Ca4RuO6 [R-3c] | DFT (r2SCAN) | volume 12.8 Å³/atom
Na2CdSnCl6 [R3], Se substituting for Cl (site 1 of 2), 1 in 24 | hybrid DFT (HSE06) | calculated widest gap near the Fermi level 1.526 eV | calculated gap between filled and empty levels 1.081 eV | net spin moment of the cell 1 μB | largest spin moment on one atom 0.275 μB
BaRh2Sn [P6_3/mmc], (10-10)-oriented surface, 7.9 Å film | r2SCAN+SOC | work function 3.06 eV
Ir5TaW4 [P4/mmm], (110)-oriented surface, 5.9 Å film | v2-sregTM | work function 4.86 eV
LaMgRhSi2 [I-4m2], (100)-oriented surface, 4.1 Å film | DFT-PBEsol | calculated band gap 0.00 eV
Ni2Pd3 [C2/c], (110)-oriented surface, 8.2 Å film | vdW-DF-C09 | work function 4.95 eV
MgCoCrS4 [Imma], Bi substituting for S (next to 2 Co, 1 Cr and 1 Mg), 1 in 16 | DFT (r2SCAN) | net spin moment of the cell 13 μB | largest spin moment on one atom 2.999 μB
Pd3Pt3SiY2 [P1] | SOGGA11 | calculated band gap 0.00 eV
Na4NpO5 [I4/m], neutral V_O center (6-fold site), 30-atom cell | hybrid DFT (HSE06) | calculated gap between filled and empty levels 0.461 eV | net spin moment of the cell 3 μB | largest spin moment on one atom 1.125 μB
Sc5CuS8 [F-43m], neutral He interstitial, 28-atom cell | hybrid DFT (HSE06) | calculated widest gap near the Fermi level 2.061 eV | calculated gap between filled and empty levels 2.061 eV
Ni4Ru8Ti3V [I4/mmm] | optB86b-vdW | density of states within about 0.4 eV of the Fermi level 0.949 states/eV per atom
Br3InZn [P1], neutral Zn_In center (site 2 of 2), 30-atom cell | DFT (r2SCAN) | calculated widest gap near the Fermi level 1.424 eV | calculated gap between filled and empty levels 0.908 eV
AsGaInP [P2], neutral V_P center (site 1 of 2), 24-atom cell | hybrid DFT (HSE06) (remark: doubtful: the run may have ended in a false, metastable or unconverged electronic or spin state) | calculated widest gap near the Fermi level 0.668 eV | calculated gap between filled and empty levels 0.000 eV | net spin moment of the cell 0.000 μB | largest spin moment on one atom 0.000 μB
Al4Nb2Ni3Ru3 [P1] | WC | density of states within about 0.4 eV of the Fermi level 0.557 states/eV per atom
orthorhombic PtSi [Pnma], Sn substituting for Pt, 1 in 16 | vdW-DF2 (remark: doubtful: it includes the strain energy of another functional's geometry) | substitution energy 3.36 eV
Cs7KCd4Pb4 [Cm], close pair | hybrid DFT (HSE06) | lattice constant a 18.02 Å | lattice constant b 14.14 Å | lattice constant c 12.09 Å | shortest distance between the two K atoms 4.059 Å
InSn3 [P63/mmc] | hybrid DFT (HSE06) | calculated band gap 0.00 eV
wurtz-stannite Cu2MgS4Si, Mn_Cu center, 1 in 8 | DD-PBE0 | calculated widest gap near the Fermi level 1.854 eV | calculated gap between filled and empty levels 0.879 eV | net spin moment of the cell 4 μB | largest spin moment on one atom 3.669 μB [measured: undoped Cu2MgS4Si (Pmn21): optical gap = 3.2 eV (at an unstated temperature, by diffuse reflectance)]
Tl2WCl4Br2 [C2/m] | PET-OMat-S (machine-learned potential) | lowest optical phonon at the zone centre (negative if imaginary) 16.92 cm⁻¹
CsRb2MgBr5 [Immm], (100) surface, 7.9 Å film | hybrid DFT (HSE06) | calculated smallest direct gap 4.022 eV
ClCsF [I4/mmm], (110)-oriented surface, 12.0 Å film | HISS | ionization potential 7.81 eV
GeMnRhTi [F-43m] | PET-OMat-S (machine-learned potential) | longitudinal speed of sound in a polycrystal 6.168 km/s | transverse speed of sound in a polycrystal 3.456 km/s | elastic Debye temperature 482.3 K
Cd2SSe4Zn3 [C2], (100)-oriented surface, 4.6 Å film | DFT-PBEsol | electron affinity 4.80 eV
Ni3Pb2S2 [R-3m], Ga substituting for Ni, 1 in 12 | DFT (r2SCAN) (remark: doubtful) | substitution energy 1.21 eV